crystal & symmetry & system & theory & average volume per atom [Å³ per atom] & expt. \\
\hline
trigonal PdThTe2 & P3m1 & - & rev-vdW-DF2 & 32.1 & - \\
rock salt strontium selenide & Fm-3m & - & DFT-r2SCAN & 30.9 & volume 30.23 Å³/atom (diffraction) \\
C7H7N2SBr & C2/c & - & r2SCAN+D4 & 12.1 & - \\
monoclinic Na2AlH5 & C2/c & nonmagnetic calculation & r2SCAN+rVV10 & 12.2 & - \\
tetragonal ordered InAs0.5P0.5 & P-4m2 & - & DFT-r2SCAN & 27.1 & - \\
monoclinic K2Sr3Br8 & C2/m & - & r2SCAN+rVV10 & 39.7 & - \\
tetragonal KMgBi & P4/nmm & - & DFT-r2SCAN & 33.6 & - \\
orthorhombic Cs2CoSiO4 & Cmc2_1 & - & r2SCAN+U & 18.6 & volume 18.46 Å³/atom (diffraction) \\
monoclinic Sn2Te5 & C2/m & - & rev-vdW-DF2 & 34.6 & - \\
hexagonal TaMnGe & P-62m & - & DFT-r2SCAN & 15.0 & - \\
orthorhombic RbSrI3 & Cmcm & - & DFT-r2SCAN & 46.1 & - \\
orthorhombic dicobalt nitride (Co2N) & Pnnm & - & DFT-r2SCAN & 9.2 & volume 9.52 Å³/atom (diffraction) \\
hexagonal YZrCo6B4 & P6/mmm & - & DFT-r2SCAN & 10.5 & - \\
monoclinic Pb5Bi2S8 & C2/m & - & r2SCAN+rVV10 & 26.2 & - \\
Sm2Ir3Ge5 & Ibam & - & DFT-r2SCAN & 18.3 & - \\
tetragonal RuGa2 & P4/mmm & - & DFT-r2SCAN & 16.7 & - \\
BaCaCoN2 & C2/m & - & DFT-r2SCAN & 19.1 & - \\
dolomite-type barium titanium borate & - & - & DFT-r2SCAN & 12.0 & volume 11.92 Å³/atom (diffraction) \\
tetragonal K2HgGeSe4 & I-42m & - & DFT-r2SCAN & 28.0 & - \\
orthorhombic Ag2NiF4 & Pbam & - & DFT-r2SCAN & 12.8 & - \\
orthorhombic silicon monoselenide (SiSe) & Cmc2_1 & - & DFT-r2SCAN & 25.6 & - \\
monoclinic Cu2CdGeTe2S2 & C2 & - & DFT-HSE06 & 24.2 & - \\
tetragonal AgHg2InSe4 & I-42m & - & r2SCAN+rVV10 & 28.3 & - \\
orthorhombic RbAuTe & Pmma & - & r2SCAN+rVV10 & 35.4 & volume 36.20 Å³/atom (diffraction) \\